monoclinic lanthanum gadolinium oxide La<sub>4</sub>Gd<sub>2</sub>O<sub>9</sub> in C2/m, monoclinic
functional: HSE06
cell volume per atom: 16 Å^3/atom

Rh2NiAl in Fm-3m
functional: r²SCAN
cell volume per atom: 13 Å^3/atom

LiBiS2 in Fd-3m
functional: r2SCAN+rVV10
cell volume per atom: 21 Å^3/atom

NaNbO3 in R3c
functional: r²SCAN
cell volume per atom: 12 Å^3/atom
observed: volume = 11.93 Å³/atom (84 K, diffraction)

triclinic lead gadolinium oxide PbGd<sub>15</sub>O<sub>24</sub> in P-1, triclinic
functional: r²SCAN
cell volume per atom: 16 Å^3/atom

trigonal bismuth scandium zirconium sulfide BiSc<sub>2</sub>ZrS<sub>2</sub> in P-3m1, trigonal
functional: r²SCAN
cell volume per atom: 20 Å^3/atom

orthorhombic Ba<sub>2</sub>PdHO<sub>2</sub> in Immm, orthorhombic
functional: r2SCAN+rVV10
cell volume per atom: 17 Å^3/atom

orthorhombic ordered Mg<sub>1.75</sub>Cd<sub>0.75</sub>Zn<sub>0.5</sub>As<sub>2</sub> in Pmm2, orthorhombic
functional: r²SCAN
cell volume per atom: 24 Å^3/atom

AlMo3Si2ON8H3 in Cm
functional: r2SCAN+D4
cell volume per atom: 9 Å^3/atom

rhombohedral molybdenum gallium germanide Mo<sub>6</sub>Ga<sub>2</sub>Ge<sub>7</sub> in R-3, rhombohedral
functional: r²SCAN
cell volume per atom: 17 Å^3/atom

triclinic H<sub>8</sub>Si<sub>9</sub>C<sub>4</sub>O<sub>15</sub>F<sub>6</sub> in P1, triclinic
functional: r²SCAN
cell volume per atom: 13 Å^3/atom

tetragonal ZnIn<sub>2</sub>Te<sub>4</sub> (zinc indium telluride) in I-4, tetragonal
functional: r2SCAN+rVV10
cell volume per atom: 33 Å^3/atom

TiWBi in P4/nmm
functional: r²SCAN
cell volume per atom: 21 Å^3/atom

orthorhombic NaGeB<sub>3</sub>O<sub>7</sub> in Pna2<sub>1</sub>, orthorhombic
functional: r²SCAN
cell volume per atom: 12 Å^3/atom

trigonal magnesium nickel silicide MgNi<sub>2</sub>Si<sub>2</sub> in P-3m1, trigonal
functional: HSE06
cell volume per atom: 13 Å^3/atom

Ba6Mg2MnZrMo2O18 in I4/mmm
functional: r2SCAN+U
cell volume per atom: 13 Å^3/atom

triclinic Na<sub>2</sub>Si<sub>25</sub>C<sub>24</sub>H<sub>15</sub>I in P1, triclinic
functional: r²SCAN
cell volume per atom: 12 Å^3/atom

NbRuB in Pmma
functional: r²SCAN
cell volume per atom: 12 Å^3/atom

orthorhombic nickel germanide Ni<sub>7</sub>Ge<sub>3</sub> in Cmmm, orthorhombic
functional: r²SCAN
cell volume per atom: 11 Å^3/atom

orthorhombic Sr<sub>2</sub>(CN<sub>2</sub>)F<sub>2</sub> in Cmce, orthorhombic
functional: r2SCAN+rVV10
cell volume per atom: 15 Å^3/atom

trigonal thallium zirconium nitride Tl<sub>2</sub>Zr<sub>8</sub>N<sub>7</sub> in P-3m1, trigonal
functional: r2SCAN+rVV10
cell volume per atom: 14 Å^3/atom

orthorhombic ScTiRu<sub>4</sub>Al<sub>4</sub> intermetallic in Cmmm, orthorhombic
functional: r²SCAN
cell volume per atom: 14 Å^3/atom

GaTiTe3Cl in P-3m1
functional: r2SCAN+D4
cell volume per atom: 30 Å^3/atom

Pb2InTe2Br in Cmcm
functional: r2SCAN+rVV10
cell volume per atom: 33 Å^3/atom

monoclinic SrCdB<sub>2</sub>O<sub>5</sub> in P2<sub>1</sub>/c, monoclinic
functional: r²SCAN
cell volume per atom: 12 Å^3/atom
observed: SrCdB2O5 (C2/c): volume = 11.88 Å³/atom (296 K, diffraction)

rhombohedral zirconium copper phosphide Zr<sub>3</sub>Cu<sub>2</sub>P<sub>4</sub> in R-3m, rhombohedral
functional: r²SCAN
cell volume per atom: 17 Å^3/atom

Li5GaAs2S in I-4m2
functional: r2SCAN+rVV10
cell volume per atom: 17 Å^3/atom

trigonal zirconium nitride Zr<sub>14</sub>N<sub>15</sub> in P-3m1, trigonal
functional: r²SCAN
cell volume per atom: 12 Å^3/atom

Zr2In2Si3Te in Cmcm
functional: r2SCAN+rVV10
cell volume per atom: 21 Å^3/atom

cobalt orthoborate kotoite
functional: r2SCAN+U
cell volume per atom: 10 Å^3/atom
observed: volume = 9.49 Å³/atom (diffraction)

Hf4GeB6 in P-6m2
functional: r²SCAN
cell volume per atom: 11 Å^3/atom

V4Au2C3 in P-6m2
functional: r²SCAN
cell volume per atom: 11 Å^3/atom